DFT results

With SevenNet-0 (machine-learned potential), we obtain for ordered PtS0.5Se1.5 (P3m1) (remark: doubtful: it includes the strain energy of another functional's geometry) a formation energy of -0.3 eV/atom.
Calculations on nitrogen-site carbon (next to 3 Sn) in ordered Sn1.5Ge1.5N4 (P-6) (1-in-16 replacement) with DFT (PBEsol) yield a cell parameter a of 8.496 angstrom, a unit cell dimension c of 3.231 angstrom, a mean dopant–neighbour distance over the 3 closest atoms of 2.085 angstrom and a ΔV/V (per-atom volumes) of 1.218 %.
With DFT (LDA), we obtain for a neutral indium monovacancy (site 4 of 4) in In2GaAs2Sb (P3m1) (periodic cell with 36 atoms) (remark: doubtful) a total magnetic moment per cell of 0.000 μ_B and a maximum atom-resolved spin moment of 0.000 μ_B.
Calculations on a sheet of BN (P-6m2) (1 layer) with DFT (LDA) yield an ionization potential of 6.1 eV.
With rev-vdW-DF2, we obtain for a neutral silicon-on-tungsten antisite defect (next to 2 Ge and 8 Si) in ordered WGe0.75Si1.25 (Amm2) (periodic cell with 24 atoms) an electronic density of states near the Fermi level (within about 0.4 eV) of 0.291 states/eV per atom.
With DFT (r2SCAN), we obtain for the (100) surface of Sr2HfZrO6 (I4/m) (8.6 Å film) an ionization potential of 6.1 eV.
With DFT (r2SCAN), we obtain for a (11-20) slab of MgScGaO4 (R3m) (t_film = 4.9 Å) a calculated direct band gap of 3.613 eV.
With hybrid DFT (HSE06), we obtain for indium(II) telluride (InTe) (P6_3/mmc) a calculated band gap of 0.8 eV. In the lab, InTe (P63/mmc) shows a band gap of 2.1 eV (film, 1 layer, scanning tunnelling spectroscopy).
With PET-OMat-S (machine-learned potential), we obtain for a (0 0 1) slab of Zr2TaC3 (I4/mmm) (t_film = 6.9 Å) an E_surf of 1.4 J m-2.
With DFT (r2SCAN), we obtain for a neutral selenium monovacancy (site 5 of 5) in Cd6Se5Te (P1) (24-atom supercell, elemental reference states) a formation energy E_f of 3.1 eV.
Calculations on Ba2MnSnO6 (P-3m1) with DFT (PBE) yield a cell volume per atom of 16 Å³ per atom.
Calculations on BaSrF2Cl2 (Imma) with DFT (PBE) yield a static relative permittivity of 12.